Benchmark for CoS2 (Pa-3)

Volume. In the lab it is 14.16 Å³/atom (295 K, diffraction). Calculations give 13.1 Å³/atom with GGA-PBEsol, 13.55 Å³/atom with MACE-MPA-0 (a learned potential that was trained on PBE), at its own relaxed structure and not DFT's, 13.15 Å³/atom with revPBE+D3, 13.71 Å³/atom with OFR2, 14.08 Å³/atom with PET-OMATPES (a learned potential that was trained on r²SCAN), at its own relaxed structure and not DFT's, 13.55 Å³/atom with MACE-MPA-0 (machine-learned potential), 14.83 Å³/atom with PBE0, 14.8 Å³/atom with HSE, 14.03 Å³/atom with HSEsol, 15.12 Å³/atom with BLYP, 14.07 Å³/atom with r²SCAN, 13.98 Å³/atom with HSE06+D3, 13.92 Å³/atom with GGA-PBE and 12.69 Å³/atom with DFT-LDA.